Q: What does GGA-PBE give for Pb2CdSeTe2 (space group P-3m1)?
A: The lattice parameter a is 4.463 Å, the unit-cell parameter c is 10.88 Å, the ρ_calc is 7.619 g/cc and the mean NN distance is 3.092 Å.

Task: estimate the GGA-PBEsol result for In2AlP3 (space group I-4m2).
Answer: elastic stiffness c33 101.9 GPa, elastic stiffness c44 47.12 GPa, Poisson's ratio (Voigt–Reuss–Hill average) 0.289, empirical-model Hv 5.420 GPa, longitudinal wave velocity of the polycrystalline aggregate 5.433 km s⁻¹ and polycrystalline shear wave velocity 2.959 km s⁻¹

Q: What does GW (G₀W₀@PBE) give for ordered Ga0.5Al0.5N (space group P3m1) ((0001) in-plane biaxial strain of +1%, no out-of-plane cell relaxation)?
A: The calculated energy band gap is 4.01 eV.

Q: What does SCAN give for Y2ScGaN4 (space group R3m)?
A: The harmonic average of the effective mass of holes over crystal directions is 0.636 mₑ.

Q: What does optB86b-vdW give for SnGeSi14 (space group P-42m)?
A: The calculated direct band gap is 0.303 eV.

Task: estimate the PET-OMAD-S (machine-learned potential) result for LuYIr6B4 (space group P6/mmm) (remark: without LO-TO splitting).
Answer: highest-frequency Γ mode without LO–TO splitting 737 cm-1

Task: estimate the GGA-PBEsol result for Fe2Ru3Ni3 (space group Pmmm) (uniaxial strain ∥ [010]: +2.4%, transverse dimensions constant).
Answer: calculated energy band gap 0.00 eV

Q: What does GGA-PBE give for CdAlGaS4 (space group I-4) (biaxial ε∥ = -1%, (110) plane)?
A: The electron band mass is 0.25 mₑ.

Task: estimate the MACE-MPA-0 (machine-learned potential) result for Sr2ZrPbO6 (space group P4/mmm).
Answer: polycrystalline shear modulus in the Voigt-Reuss-Hill approximation 69.55 GPa, aggregate Young's modulus Y (VRH) 177.3 GPa, elastic stiffness c11 220.3 GPa, elastic stiffness c12 105.0 GPa, elastic stiffness c13 67.55 GPa and elastic stiffness c33 258.5 GPa

Task: estimate the GGA-PBEsol result for HfWFe2 (space group P4/mmm).
Answer: mean atomic volume 14.0 Å³ per atom

Task: estimate the GGA-PBEsol result for SrCaPI (space group Pmm2) (at 3 GPa).
Answer: calculated direct band gap 1.135 eV

Task: estimate the PBE+D3(BJ) result for NaSi2N3 (space group Cmc2_1) (sheared by +3.38% between the [100] and [001] axes).
Answer: calculated direct band gap 4.450 eV

Task: estimate the GGA-PBE result for Pb5S2Se2Te (space group I-4m2) (remark: doubtful).
Answer: electron band mass 0.56 mₑ

Task: estimate the PBE+D3(BJ) result for Hg2AsCl (space group R3m) (remark: doubtful).
Answer: average Fermi velocity 3.214 10⁵ m/s

In the lab, CdF2 (Fm-3m) shows a highest zone-centre phonon of 315 cm⁻¹ (300 K, Raman scattering).
Q: What does GGA-PBE give for cubic CdF2 (remark: without LO-TO splitting)?
A: The highest-frequency Γ mode without LO–TO splitting is 285 cm-1.

Task: estimate the GGA-PBEsol result for LiSc2Pt (space group Fm-3m).
Answer: D(E) averaged from about 0.2 eV below to about 0.2 eV above EF 0.719 states/eV per atom and average Fermi velocity 2.328 10⁵ m/s

Q: What does LDA give for TaNb3C2N2 (space group Cm)?
A: The lattice parameter a is 10.74 Å, the b lattice parameter is 3.607 Å, the unit-cell parameter c is 6.305 Å, the ρ_calc is 8.582 g/cc, the mean NN distance is 2.078 Å and the interaxial angle β in the conventional cell is 125.8 °.

Task: estimate the GGA-PBEsol result for FeCo4Ni3 (space group P3m1) (+3.6% shear strain between [11-20] and [1-100]).
Answer: calculated energy band gap 0.00 eV

Experiment gives LiZnN (antifluorite type, F-43m) a density of 4.61 g/cm³.
Task: estimate the LDA result for LiZnN (space group P-43m).
Answer: ρ_calc 4.974 g/cc, mean NN distance 2.102 Å and lattice parameter a 4.867 Å

Task: estimate the r2SCAN+D3(BJ) result for beta′-AgZn.
Answer: D(E) averaged from about 0.2 eV below to about 0.2 eV above EF 0.230 states/eV per atom and average Fermi velocity 14.79 10⁵ m/s

Q: What does r²SCAN give for Zr10SiAsSb6 (space group P-31m) (+2% uniaxial strain along [0001])?
A: The calculated energy band gap is 0.00 eV.

Task: estimate the GGA-PBE result for SbFeNi2O6 (space group R3) (biaxial ε∥ = +1%, (0001) plane).
Answer: lattice parameter a 5.160 Å, unit-cell parameter c 13.69 Å, ρ_calc 6.169 g/cc, mean NN distance 1.979 Å, smallest first-neighbour distance of oxygen 1.948 Å and first-shell O bond distance (max.) 2.203 Å

Task: estimate the MEAM (force field) result for FeCoMnNi (space group Pmmm) (uniaxial strain ε = -1% along [100]).
Answer: mean atomic volume 11.5 Å³ per atom

Q: What does r²SCAN give for GaVS4 (space group Cmmm) (remark: doubtful)?
A: The D(E) averaged from about 0.2 eV below to about 0.2 eV above EF is 0.319 states/eV per atom.

Task: estimate the GGA-PBE result for Au4N3Br2Cl (space group C2) (uniaxial strain ∥ [100]: +3%, transverse dimensions constant).
Answer: strain energy 3.528 meV per atom and tension-positive uniaxial stress 1.801 GPa

Task: estimate the r²SCAN result for Th2P2SeS (space group P2_1/m) (P = 1 GPa).
Answer: D(E) averaged from about 0.4 eV below to about 0.4 eV above EF 0.225 states/eV per atom

Task: estimate the r²SCAN result for Ti3CrN4 (space group C2/m).
Answer: D(E) averaged from about 0.2 eV below to about 0.2 eV above EF 0.434 states/eV per atom, spin polarization near the Fermi level 0.27 % and maximum spin magnetic moment on a single atom 1.982 μB

In experiments on LaCl3 (P63/m) at ambient pressure, the optical gap is 6.53 eV (10 K, luminescence excitation spectrum).
Q: What does PBE0@PBE give for hexagonal LaCl3 (space group P63/m) (at 8 GPa)?
A: The calculated direct band gap is 7.351 eV.

Task: estimate the r2SCAN+D3(BJ) result for SiI3 (space group C2/m) (on the lattice of SiBr3).
Answer: calculated direct band gap 2.747 eV

Task: estimate the PBEsol+D3(BJ) result for alpha-ThSi2-type CaSi2.
Answer: D(E) averaged from about 0.2 eV below to about 0.2 eV above EF 0.250 states/eV per atom and total energy with respect to the R-3m structure (form 1) -34.38 meV per atom

Q: What does GGA-PBEsol give for YAlO3 (space group P3m1) (remark: without LO-TO splitting)?
A: The highest-frequency Γ mode without LO–TO splitting is 734 cm-1.

Task: estimate the GGA-PBEsol result for KNbH3 (space group Pm-3m) (biaxial ε∥ = +2%, (111) plane) (remark: without LO-TO splitting).
Answer: highest-frequency Γ mode without LO–TO splitting 1357 cm-1